DFT results

rock salt TiN by PBEsol → volume per atom 9.4 Å³ per atom [experiment: volume = 9.51 Å³/atom (diffraction)]
ordered Si0.5Sn0.5 in No. 187 by PBE → volume per atom 27.9 Å³ per atom
ordered RuTe0.5Se1.5 in No. 4 by PBEsol → volume per atom 18.4 Å³ per atom
SrCu2Sb2 in No. 129 by PET-OMat-S (machine-learned potential) → volume per atom 22.8 Å³ per atom
InSbTe3 in No. 160 by PBE+D3(BJ) → volume per atom 30.8 Å³ per atom
SnPbS2 in No. 123 by PBEsol → volume per atom 24.7 Å³ per atom
WCrGe2Si2 in Amm2 by PBE → volume per atom 13.9 Å³ per atom
Ba2LaPO6 in Fm-3m by RPBE → volume per atom 14.6 Å³ per atom